DFT results

Q: What does r²SCAN+SOC give for VW4Ge3Si7 in Cm (remark: doubtful: it includes the strain energy of another functional's geometry)?
A: The E_f is -0.17 eV atom⁻¹.

Task: estimate the PBE result for Ga1 In1 Te3 in No. 155 (remark: doubtful: it includes the strain energy of another functional's geometry).
Answer: E_f -0.16 eV atom⁻¹

Q: What does r2SCAN give for Se1 Si1 Sr3 in No. 156?
A: The E_f is -0.93 eV atom⁻¹.

Q: What does LDA give for Fe1 Ni8 Pt7 in No. 69 (remark: doubtful: it includes the strain energy of another functional's geometry)?
A: The E_f is -0.03 eV atom⁻¹.

Q: What does r2SCAN give for PbTiO₃ (lead(II) titanate) in No. 160?
A: The E_f is -2.58 eV atom⁻¹.
Experiment gives PbTiO3 (tetragonal, P4mm) a formation enthalpy of -1145.2 kJ/mol (298 K).

Q: What does r2SCAN give for Mg1 O4 Sn2 in No. 160 (remark: doubtful: it includes the strain energy of another functional's geometry)?
A: The E_f is -1.80 eV atom⁻¹.

Task: estimate the LDA result for La1 Se4 V1 in No. 10 (remark: doubtful: it includes the strain energy of another functional's geometry).
Answer: E_f -0.93 eV atom⁻¹

Q: What does MACE-MPA-0 (machine-learned potential) give for Eu4Ag3InAs4 in P-6m2?
A: The E_f is -0.71 eV atom⁻¹.

Q: What does PET-OMat-S (machine-learned potential) give for Fe2Co2PdNi3 in Pmm2?
A: The E_f is -0.04 eV atom⁻¹.

Task: estimate the PBE result for O6 Si2 Sn1 in No. 21 (remark: doubtful: it includes the strain energy of another functional's geometry).
Answer: E_f -2.23 eV atom⁻¹

Q: What does r2SCAN give for S6 Ta1 Te2 W3 in No. 156 (remark: doubtful: it includes the strain energy of another functional's geometry)?
A: The E_f is -0.69 eV atom⁻¹.

Task: estimate the r²SCAN+rVV10 result for AlFe3O6 in R3 (remark: doubtful: it includes the strain energy of another functional's geometry).
Answer: E_f -2.13 eV atom⁻¹

Q: What does PET-MAD-S 1.6 (machine-learned potential) give for Cd1 S2 Zn1 in No. 156 (P3m1 configuration, 12% heteroatomic pairs)?
A: The E_f is -0.89 eV atom⁻¹.

Task: estimate the PET-MAD-S 1.6+D3(BJ) (machine-learned potential) result for Ga1 N5 Sc4 in No. 139.
Answer: E_f -1.88 eV atom⁻¹

Task: estimate the r2SCAN result for Hf2 O8 Si1 Zr1 in No. 3.
Answer: E_f -3.50 eV atom⁻¹

Q: What does PBEsol give for LaAl3O6 in R3 (remark: doubtful: it includes the strain energy of another functional's geometry)?
A: The E_f is -3.08 eV atom⁻¹.

Task: estimate the PBE result for a 2D slab of Ge1 Sc2 Se1 Te3.
Answer: E_f -0.96 eV atom⁻¹

Q: What does AM05 give for WB₄ (tungsten tetraboride) in No. 71 (remark: doubtful: it includes the strain energy of another functional's geometry)?
A: The E_f is -0.17 eV atom⁻¹.

Task: estimate the PBE result for Pb3Si3N8 in P-6 (remark: doubtful: it includes the strain energy of another functional's geometry).
Answer: E_f 0.19 eV atom⁻¹

Q: What does revTPSS give for C1 N1 Ru1 Ta1 in No. 186 (remark: doubtful: it includes the strain energy of another functional's geometry)?
A: The E_f is 0.01 eV atom⁻¹.

Task: estimate the PBE result for Nb2 P3 Ta1 in No. 164 (remark: doubtful: it includes the strain energy of another functional's geometry).
Answer: E_f -0.59 eV atom⁻¹

Task: estimate the LAK result for Al1 Ga3 P5 Sb1 in No. 160 (remark: doubtful: it includes the strain energy of another functional's geometry).
Answer: E_f -0.34 eV atom⁻¹

Task: estimate the PBE result for tetragonal molybdenum monoboride.
Answer: E_f -0.52 eV atom⁻¹
Experimentally, MoB (I41/amd) has a formation enthalpy of -104 kJ/mol, or -0.538 eV per atom (at 298 K).

Task: estimate the PBEsol result for Co3 Mn2 Pt3 in No. 25.
Answer: E_f -0.09 eV atom⁻¹